Calculated properties

When a 2D sheet of GaAlCl6 is calculated with DFT-PBEsol, the unit-cell parameter a is 5.983 Å and the thickness d from the bottommost to the topmost atom is 2.696 Å. When MoWTe4 (space group Pmn21) is calculated with PET-OMat-S (machine-learned potential) (remark: doubtful: it includes the strain energy of another functional's geometry), the enthalpy of formation is -0.15 eV atom⁻¹. We ran DFT-PBE on a ruthenium-for-cobalt substitution in NiCoSi4 (space group Pmmn) (sublattice concentration 1/4) (remark: doubtful: it includes the strain energy of another functional's geometry) and found that its ΔE_sub is 0.70 eV. We ran DFT-PBEsol on the Zn2CaAs2(10-11) surface (space group P-3m1) (thickness t = 9.7 Å) and found that its E_vac − E_CBM is 3.94 eV. When a neutral N vacancy (next to 4 Mo and 2 W) in WMoN2 (space group Pmm2) (32-atom cell) is calculated with DFT-PBEsol, the density of states within about 0.4 eV of the Fermi energy is 0.469 states/eV per atom. When V2SeS (space group Pmmn) is calculated with SevenNet-0 (machine-learned potential), the V/N is 15.3 A^3/atom. When Sn2Rb2O3 (space group R-3m) is calculated with DFT (LDA), the unit-cell parameter a is 6.016 Å, the unit-cell parameter c is 14.49 Å, the ρ_calc is 5.005 g cm⁻³, the nearest-neighbor distance averaged over all atoms is 2.309 Å and the Rb–neighbour distance averaged over the 6 closest atoms is 2.991 Å. Measurements on Sn2Rb2O3 (R-3m) find a = 6.086, c = 15.101 Å (diffraction). We ran DFT (LDA) on TaTi (space group Pm-3m) and found that its density of states within about 0.4 eV of the Fermi energy is 1.825 states/eV per atom. We ran DFT-PBE on a film, in (110) orientation, of lithium zinc nitride (~10 Å thick, outermost Li replaced by In) and found that its nearest-neighbor distance averaged over all atoms is 2.097 Å, its thickness d from the bottommost to the topmost atom is 11.11 Å and its nearest-neighbour separation between a substitutional atom and the host film is 2.489 Å. When the (100) surface of SrCdSi3 (space group I4mm) (4.6 Å film) is calculated with DFT-PBE, the workfunction is 3.92 eV. We ran DFT-PBE on a strontium-for-barium substitution in double perovskite OsLiBa2O6 (x_Sr = 12.5%) (remark: doubtful) and found that its density of states within about 0.4 eV of the Fermi energy is 0.402 states/eV per atom. We ran PBE+D3(BJ) on SnZrSSe3 (space group Cm) and found that its density of states within about 0.2 eV of the Fermi energy is 0.217 states/eV per atom. We ran DFT-PBE on the neutral oxygen interstitial in Al3CuNiIr (space group P4mm) (24-atom host supercell) and found that its density of states within about 0.4 eV of the Fermi energy is 0.276 states/eV per atom. When Mg2CdHg3Te6 (space group C2) is calculated with PBE+D3, the direction-averaged hole mass mh (harmonic mean) is 0.165 m0 and the formation energy referenced to the I-4m2 phases of MgHg2Te3 and MgCd2Te3 is -1.078 meV per atom. When WTiCS (space group P-6m2) is calculated with DFT-PBEsol, the unit-cell parameter a is 3.167 Å and the unit-cell parameter c is 11.36 Å. When TaNb2CN2 (space group P-6m2) is calculated with DFT-PBEsol, the unit-cell parameter a is 2.962 Å and the unit-cell parameter c is 8.564 Å. We ran MACE-MPA-0 (machine-learned potential) on Ti2SiGe (space group Pmn21) and found that its V/N is 15.4 A^3/atom. When N substituting for O in rutile HfO2 (space group P42/mnm) (12.5% N) is calculated with DFT-PBE, the calculated largest spacing between adjacent energy levels near the Fermi level is 2.269 eV and the calculated HOMO-LUMO gap is 0.113 eV. In the lab, undoped HfO2 (phase not stated) shows a band gap of 5.68 eV. We ran DFT-PBEsol on a selenium-for-antimony substitution (3-fold site) in InB3P2Sb2 (space group Pm) (x_Se = 12.5%) and found that its density of states within about 0.4 eV of the Fermi energy is 0.253 states/eV per atom. We ran HSE06@PBE on silicon(IV) selenide (space group I-42d) and found that its calculated band gap Eg is 3.16 eV. In the lab, SiSe2 (phase not stated) shows a band gap of 2.4 eV. When the zinc-blende scandium(III) nitride(110) surface (space group F-43m) (thickness t = 5.1 Å) is calculated with DFT-PBE, the ionisation energy is 3.43 eV. We ran DFT-PBEsol on TaSrO3 (space group R-3m) and found that its density of states within about 0.4 eV of the Fermi energy is 0.220 states/eV per atom. We ran optB88-vdW on a neutral vacant sulfur site in YRbS2 (space group R-3m) (relative to the pure elements, supercell of 28 atoms) (remark: doubtful: it includes the strain energy of another functional's geometry) and found that its ΔEf is 5.58 eV. We ran DFT (LDA) on Ni12PtPd2 (space group C2/m) and found that its calculated band gap Eg is 0.00 eV. When a neutral vacant hafnium site (site 2 of 2) in ZrHf3O8 (space group P-42m) (24-atom host supercell) is calculated with HSE06@PBE, the calculated largest spacing between adjacent energy levels near the Fermi level is 3.315 eV, the calculated HOMO-LUMO gap is 1.546 eV, the M_tot per cell is 4 Bohr magnetons and the maximum spin magnetic moment on a single atom is 0.407 Bohr magnetons. When a hafnium-for-tantalum substitution in RuWTa2 (space group P4/mmm) (sublattice concentration 1/16) is calculated with DFT-r2SCAN, the ΔE_sub is -0.17 eV. We ran revPBE on a film, in (110) orientation, of metallic rhodium (~13 Å thick, outermost Rh replaced by Ru) and found that its density of states within about 0.2 eV of the Fermi energy is 1.474 states/eV per atom. When WTi (space group Cmmm) is calculated with DFT-PBEsol, the enthalpy of formation is -0.03 eV atom⁻¹. We ran DFT-PBE on the lanthanum hexaboride(110) surface (space group Pm-3m) (thickness t = 14.7 Å) and found that its density of states within about 0.2 eV of the Fermi energy is 0.210 states/eV per atom. When the PtCs2C2(11-20) surface (space group P-3m1) (thickness t = 5.8 Å) is calculated with MACE-MPA-0 (machine-learned potential), the γ_surf is 0.13 J/m2. When CoNiAl2 (space group P21) is calculated with PET-OMat-S (machine-learned potential), the VRH shear modulus G is 71.06 GPa, the Hill-averaged Young's modulus is 184.7 GPa, the Poisson's ratio (Voigt–Reuss–Hill average) is 0.300, the longitudinal sound velocity vl (polycrystalline) is 6.520 km/s, the transverse elastic wave velocity in the polycrystal is 3.487 km/s and the Debye temperature from elastic constants is 503.8 K. We ran vdW-DF-cx on B2 FeCo (space group Pm-3m) and found that its density of states within about 0.4 eV of the Fermi energy is 0.765 states/eV per atom, its spin polarization near EF is -57.59 % and its maximum spin magnetic moment on a single atom is 2.689 Bohr magnetons. In the lab, FeCo (Pm-3m) shows an ordered moment of 2.8 μB (for Fe, ordered alloy, approximate, neutron diffraction and magnetization).